Calculated properties

Crystal  Symmetry  System  Method  Phonon-limited basal-plane resistivity at 300 K [μΩ·cm]  Phonon-limited resistivity along the c axis at 300 K [μΩ·cm]  EPC constant λ  Mean free path of electrons at 300 K [nm]  expt.
CaYB4  P6/mmm, No. 191  in the unit cell of CaScB4  GGA-PBEsol  16.93  130.9  0.371  9.248  -
LaCo2GeSi  I4mm, No. 107  -  r²SCAN  28.87  11.91  0.239  8.179  -
NbAsP  P4/nmm, No. 129  in the unit cell of HfAsP  r²SCAN  44.46  117.5  0.841  2.781  -
PtPdCu6  P4/mmm, No. 123  -  r²SCAN  3.289  3.215  0.131  29.14  -
SrCuIn3  I4mm, No. 107  -  r²SCAN  11.95  13.41  0.374  11.71  -
SrIrAl4Si2  P4/mmm, No. 123  -  r²SCAN  25.88  37.21  0.301  11.22  -
Hf2BSe MAX phase  -  -  GGA-PBEsol  20.66  66.92  0.377  5.846  -
CaF2-type cobalt disilicide  -  +1% (001) biaxial strain  r²SCAN  9.162  9.566  0.397  10.73  unstrained CoSi2 (Fm-3m): resistivity = 15 μΩ cm (single crystal, 298 K, high residual resistivity from defects); unstrained CoSi2 (fluorite, Fm-3m): resistivity = 15 μΩ cm (298 K, approximate)
Zr2VZn  P4/mmm, No. 123  in the unit cell of Ti2VZn  GGA-PBEsol  35.76  57.60  1.054  2.002  -
ZnZr2Sn  I4/mmm, No. 139  -  r²SCAN  18.75  50.25  0.447  6.304  -
RuIrGa2  P4/mmm, No. 123  -  GGA-PBEsol  5.455  6.583  0.233  19.77  -
Pd  Fm-3m  +1.6% uniaxial strain along [111]  GGA-PBEsol  7.790  8.531  0.334  7.615  unstrained Pd (Fm-3m): resistivity = 10.8 μΩ cm (293 K); unstrained Pd (fcc, Fm-3m): resistivity = 10.5 μΩ cm (273 K, conductivity)
HfV2  I4/mmm  -  GGA-PBEsol  38.21  56.92  0.895  2.151  HfV2 (Fd-3m): resistivity = 70 μΩ cm (polycrystal, 293 K, four-probe); HfV2 (Laves phase, Fd-3m): electron–phonon coupling constant = 1
Hf2CSe  R-3m  -  r²SCAN  27.35  258.4  0.226  10.13  -
BaAuZn2Si  I4mm, No. 107  -  r²SCAN  23.59  18.03  0.480  7.739  -
Hf2CSb  R-3m  on the lattice of Ti2CSb  r²SCAN  19.13  44.65  0.643  4.699  -